Computed values

Compound  Symmetry  Case  measured  Theory  Remark  Result
Cd3ZnS4  Amm2  neutral O interstitial, 32-atom cell  -  AM05  -  calculated widest gap near the Fermi level 1.156 eV; calculated gap between filled and empty levels 1.156 eV
trigonal hafnium tungstate  P3̄m1  Mo_W defect, 1 out of 6  -  HSE06  -  calculated widest gap near the Fermi level 5.095 eV; calculated gap between filled and empty levels 5.095 eV
orthorhombic Li₃ClI₂  Imm2  -  -  r²SCAN  -  calculated widest gap near the Fermi level 4.778 eV; calculated gap between filled and empty levels 4.778 eV
chalcopyrite silver gallium telluride  -  Al_Ag defect, 25% Al substitution  undoped AgGaTe2 (chalcopyrite, I-42d): band gap = 1.32 eV (direct)  r²SCAN+D3(BJ)  -  calculated widest gap near the Fermi level 0.205 eV; calculated gap between filled and empty levels 0.000 eV
tetragonal Hg₂Zn₂SeTe₃  P4̄m2  In_Zn defect, 1 out of 8  -  HSE06  -  calculated widest gap near the Fermi level 0.385 eV; calculated gap between filled and empty levels 0.000 eV
orthorhombic Cd₃S₂Se  Pmn2₁  Al_Cd defect (next to 4 S), 1 out of 12  -  N12  -  calculated widest gap near the Fermi level 0.710 eV; calculated gap between filled and empty levels 0.000 eV
triclinic Pb₇Se₂Te₅  P1̄  neutral Vac_Te defect (site 1 of 3), 28-atom simulation cell  -  HSE06  -  calculated widest gap near the Fermi level 0.371 eV; calculated gap between filled and empty levels 0.371 eV
Cs2RbAlCl6  Fm-3m  Ba substituting for Rb, 1 in 4  -  HSE06  -  calculated widest gap near the Fermi level 5.711 eV; calculated gap between filled and empty levels 0.000 eV
tetragonal ordered In₂.₅Ga₀.₅F₄  I4̄  neutral Ga_In defect (8-fold site), 28-atom simulation cell  -  HSE06  -  calculated widest gap near the Fermi level 3.149 eV; calculated gap between filled and empty levels 3.149 eV
orthorhombic ordered InP₀.₅As₀.₅  Pmc2₁  Sn_In defect (site 2 of 2), 1 out of 16  -  HSE06  -  calculated widest gap near the Fermi level 0.699 eV; calculated gap between filled and empty levels 0.000 eV
La6IrO12  R-3  neutral O vacancy (next to 1 Ir), 38-atom cell  -  HSE06  doubtful  calculated widest gap near the Fermi level 1.606 eV
monoclinic ordered CdSe₀.₆Te₀.₄  Cm  As_Te defect (site 1 of 2), 1 out of 6  CdSe0.6Te0.4 (hexagonal, P63mc): band gap = 1.55 eV (film, optical absorption)  HSE06  doubtful: the cells may be in different spin or electronic states, so their differences needn't come from the stated change  calculated widest gap near the Fermi level 0.806 eV; net spin moment of the cell 0.000 μB; largest spin moment on one atom 0.000 μB
NaAlP2Se6  -  neutral Al-on-Na antisite in a sheet, 40-atom cell  -  HSE06  -  calculated widest gap near the Fermi level 2.173 eV
cubic Mg₄HfSnO₈  F4̄3m  Bi_Sn defect, 1 out of 4  -  HISS  doubtful  calculated widest gap near the Fermi level 1.999 eV
rhombohedral calcium hexafluorotitanate  R3̄  neutral Vac_Ca defect, 32-atom simulation cell  -  r²SCAN  -  calculated widest gap near the Fermi level 5.240 eV; calculated gap between filled and empty levels 0.000 eV
IrN2  P21/c  -  -  GW (G0W0@HSE06)  -  calculated widest gap near the Fermi level 1.096 eV; calculated gap between filled and empty levels 1.096 eV
ZrF4  -  neutral F vacancy in a sheet, 40-atom cell  -  HSE06  -  calculated widest gap near the Fermi level 7.587 eV; calculated gap between filled and empty levels 0.179 eV; net spin moment of the cell 1 μB; largest spin moment on one atom 0.171 μB
triclinic MgC₅P₂H₁₆O₉Cl₂  P1̄  neutral Vac_C defect (site 4 of 5), 70-atom simulation cell  -  DSH  -  calculated widest gap near the Fermi level 8.963 eV; calculated gap between filled and empty levels 8.963 eV
orthorhombic Mg₂Pb₄S₅Se  Pmm2  -  -  LDA  -  calculated widest gap near the Fermi level 0.493 eV; calculated gap between filled and empty levels 0.493 eV
rhombohedral Sr₃Ca₃SnS₈  R3̄m  Sb_Ca defect, 1 out of 6  -  TASK  -  calculated widest gap near the Fermi level 1.272 eV; calculated gap between filled and empty levels 0.000 eV
2H-BaNiO3  P63/mmc  -  -  evGW0@r²SCAN  -  calculated widest gap near the Fermi level 3.578 eV; calculated gap between filled and empty levels 3.578 eV
CaMnC2O6  R-3  La substituting for Ca, 1 in 4  -  HSE06  -  calculated widest gap near the Fermi level 4.543 eV; calculated gap between filled and empty levels 0.000 eV; net spin moment of the cell 19 μB; largest spin moment on one atom 4.572 μB
MgHg2Zn3Te6  P3m1  Al substituting for Hg (site 2 of 2), 1 in 8  -  r²SCAN+D3(BJ)-ATM  -  calculated widest gap near the Fermi level 0.722 eV; calculated gap between filled and empty levels 0.000 eV
CsCu2Cl2I  P21/m  neutral Cl interstitial, 24-atom cell  -  HSE06  -  calculated widest gap near the Fermi level 2.603 eV; calculated gap between filled and empty levels 0.371 eV; net spin moment of the cell 1 μB; largest spin moment on one atom 0.314 μB